DFT results

We ran PBEsol on TiAuAg2 (space group I4/mmm) (remark: without LO-TO splitting) and found that its maximum zone-center phonon frequency (no LO-TO splitting) is 221 cm-1. We ran r2SCAN on Sn2SiGe5 (space group Cm) (+1% biaxial strain in the (001) plane) (remark: without LO-TO splitting) and found that its maximum zone-center phonon frequency (no LO-TO splitting) is 370 cm-1. We ran r2SCAN on Cd3ZnTe4 (space group P-43m) (remark: without LO-TO splitting) and found that its maximum zone-center phonon frequency (no LO-TO splitting) is 160 cm-1. We ran r2SCAN on Cs4BeAs2 (space group No. 166) (lattice parameters set to Cs4BeP2 values) (remark: without LO-TO splitting) and found that its maximum zone-center phonon frequency (no LO-TO splitting) is 809 cm-1. When Ti2MoNbRu4 (space group No. 123) is calculated with MACE-MPA-0 (machine-learned potential) (remark: without LO-TO splitting), the maximum zone-center phonon frequency (no LO-TO splitting) is 259 cm-1. When SnSe (space group P63mc) is calculated with r2SCAN+rVV10 (remark: without LO-TO splitting), the maximum zone-center phonon frequency (no LO-TO splitting) is 209 cm-1. We ran PBEsol on Rb2ZnGeS4 (space group No. 121) (remark: without LO-TO splitting) and found that its maximum zone-center phonon frequency (no LO-TO splitting) is 385 cm-1. When Mo2SiC (space group No. 44) is calculated with PBEsol (remark: without LO-TO splitting), the maximum zone-center phonon frequency (no LO-TO splitting) is 544 cm-1. We ran r2SCAN on Ga3YN4 (space group No. 160) (remark: without LO-TO splitting) and found that its maximum zone-center phonon frequency (no LO-TO splitting) is 739 cm-1. When ordered LiNaSe0.5Te0.5 (space group No. 99) is calculated with LDA (remark: without LO-TO splitting), the maximum zone-center phonon frequency (no LO-TO splitting) is 373 cm-1. We ran PBEsol on Al2PAs (space group R-3m) (remark: without LO-TO splitting) and found that its maximum zone-center phonon frequency (no LO-TO splitting) is 348 cm-1. We ran r2SCAN on Sr2Si3GeO10 (space group P-1) (remark: without LO-TO splitting) and found that its maximum zone-center phonon frequency (no LO-TO splitting) is 972 cm-1. When tetragonal diiron boride is calculated with PBEsol (remark: without LO-TO splitting), the maximum zone-center phonon frequency (no LO-TO splitting) is 584 cm-1. When MgWRh2 (space group No. 123) is calculated with PBEsol (remark: without LO-TO splitting), the maximum zone-center phonon frequency (no LO-TO splitting) is 291 cm-1. When rutile GeO2 (space group P42/mnm) (+1.5% shear strain between [001] and [110]) is calculated with HSE06 (remark: without LO-TO splitting), the maximum zone-center phonon frequency (no LO-TO splitting) is 867 cm-1. Measurements on unstrained GeO2 (rutile-type, P42/mnm) find a highest zone-centre phonon of 873 cm⁻¹ (300 K, micro-Raman spectroscopy). We ran r2SCAN on AlB2-type hafnium diboride (space group No. 191) (uniaxially strained by -1.5% along [11-20]) (remark: without LO-TO splitting) and found that its maximum zone-center phonon frequency (no LO-TO splitting) is 861 cm-1. When GaGeSb2 (space group R-3m) is calculated with PET-OMat-S (machine-learned potential) (remark: without LO-TO splitting), the maximum zone-center phonon frequency (no LO-TO splitting) is 126 cm-1. We ran PET-OMat-S (machine-learned potential) on lanthanum cobalt oxide (space group No. 74) (remark: without LO-TO splitting) and found that its maximum zone-center phonon frequency (no LO-TO splitting) is 516 cm-1. Experiment gives LaCoO3 (R-3c) a highest zone-centre phonon of 677 cm⁻¹ (Raman). We ran SevenNet-l3i5 (machine-learned potential) on Nb2MoCo (space group No. 123) (uniaxially strained by +3.6% along [001]) (remark: without LO-TO splitting) and found that its maximum zone-center phonon frequency (no LO-TO splitting) is 209 cm-1. When ordered In0.25Ga0.75P0.5Sb0.5 (space group No. 38) (lattice parameters set to InGa3P2As2 values) is calculated with SevenNet-0 (machine-learned potential) (remark: without LO-TO splitting), the maximum zone-center phonon frequency (no LO-TO splitting) is 351 cm-1. When yttrium niobate (space group No. 216) is calculated with WC (remark: without LO-TO splitting), the maximum zone-center phonon frequency (no LO-TO splitting) is 961 cm-1. In the lab, YNbO4 (M fergusonite (monoclinic), C2/c) shows a highest zone-centre phonon of 832 cm⁻¹ (Raman-active modes only, Raman spectroscopy). When BaPO3 (space group No. 160) is calculated with PBEsol (remark: without LO-TO splitting), the maximum zone-center phonon frequency (no LO-TO splitting) is 1229 cm-1. We ran HSE06 on WTi4 (space group No. 12) (remark: without LO-TO splitting) and found that its maximum zone-center phonon frequency (no LO-TO splitting) is 248 cm-1. We ran r2SCAN on CdMg2STe2 (space group No. 21) (remark: without LO-TO splitting) and found that its maximum zone-center phonon frequency (no LO-TO splitting) is 307 cm-1.